Calculated properties

With r2SCAN, we obtain for Ag₂YLa₃ (Pmc2₁, no. 26) a volume of 30.2 Å^3/atom.
With r²SCAN+rVV10, we obtain for B5H9 (I4mm) a volume of 9.1 Å^3/atom. In the lab, B5H9 (I4mm) shows a volume of 9.85 Å³/atom (diffraction).
Calculations on CuLaSrSi₃ (Fmmm, no. 69) with r2SCAN yield a volume of 21.9 Å^3/atom.
Calculations on Cu₃AsSe₃S (Cm, no. 8) with r2SCAN yield a volume of 20.5 Å^3/atom.
Calculations on InCo₂Nb₂ (Cmmm, no. 65) with r2SCAN yield a volume of 16.0 Å^3/atom.
Calculations on ReUB₄ (Pbam, no. 55) with r2SCAN yield a volume of 10.3 Å^3/atom.
Calculations on NpBiO₄ (P4/mmm, no. 123) with r2SCAN yield a volume of 13.3 Å^3/atom.
With r2SCAN, we obtain for PaTlOS₂ (P4/mmm, no. 123) a volume of 24.1 Å^3/atom.
Calculations on Ga₂Ni₅Ge (I4/mmm, no. 139) with r2SCAN yield a volume of 11.5 Å^3/atom.
Calculations on Co2Pt2GeSi (P4mm) with r2SCAN yield a volume of 13.2 Å^3/atom.
Calculations on PaLa₃Na₃S₈ (R3̄m, no. 166) with r²SCAN+rVV10 yield a volume of 26.5 Å^3/atom.
With r2SCAN, we obtain for Y6In3O (Cmc21) a volume of 27.3 Å^3/atom.
With r2SCAN, we obtain for Hf₃Ge₂P (Immm, no. 71) a volume of 19.2 Å^3/atom.
Calculations on SnGeS₂ (Pm, no. 6) with r²SCAN+rVV10 yield a volume of 23.3 Å^3/atom.
Calculations on BaSb₂Xe₅F₂₂ (Fmmm, no. 69) with r2SCAN yield a volume of 19.3 Å^3/atom.
With r2SCAN, we obtain for GaIrGe₂ (Cmcm, no. 63) a volume of 16.5 Å^3/atom.
With r2SCAN, we obtain for LaHf5 (P-62m) a volume of 24.3 Å^3/atom.
Calculations on Ga₄LaNa (P6̄m2, no. 187) with r2SCAN yield a volume of 21.2 Å^3/atom.
With r2SCAN, we obtain for Pt₂NiMo (Pmmm, no. 47) a volume of 14.1 Å^3/atom.
Calculations on Al₅AuV₆ (Immm, no. 71) with r2SCAN yield a volume of 14.8 Å^3/atom.
With r2SCAN, we obtain for AgPb2PuO6 (R3) a volume of 15.4 Å^3/atom.
With r2SCAN, we obtain for Cu₂La (I4₁/amd, no. 141) a volume of 20.9 Å^3/atom. In experiments on Cu2La (P6/mmm), the volume is 20.81 Å³/atom (diffraction).
With r2SCAN, we obtain for PtYP (P6₃/mmc, no. 194) a volume of 19.0 Å^3/atom.
Calculations on CaNi3Ge2 (P6/mmm) with r2SCAN yield a volume of 14.9 Å^3/atom.
With r2SCAN, we obtain for MnAu8Zn5 (I-4) a volume of 17.0 Å^3/atom.
With r²SCAN+rVV10, we obtain for CuYbCeTe₃ (Cmcm, no. 63) a volume of 29.2 Å^3/atom.
Calculations on hexagonal chromium disilicide with r2SCAN yield a volume of 11.6 Å^3/atom. In experiments on it, the volume is 12.02 Å³/atom (diffraction).
With r2SCAN, we obtain for In₃Cr₄Sc₂C₃ (C2/c, no. 15) a volume of 14.6 Å^3/atom.
Calculations on Hf4Fe2Bi5 (P2/m) with r²SCAN+rVV10 yield a volume of 27.0 Å^3/atom.
With r2SCAN, we obtain for bcc lead a volume of 31.0 Å^3/atom. Experimentally, Pb (Fm-3m) has a volume of 30.32 Å³/atom (diffraction).
With r²SCAN+U, we obtain for AgCeFr₂Cl₆ (Fm3̄m, no. 225) a volume of 33.0 Å^3/atom.
Calculations on Na₄OAt₂ (I4/mmm, no. 139) with r²SCAN+rVV10 yield a volume of 25.4 Å^3/atom.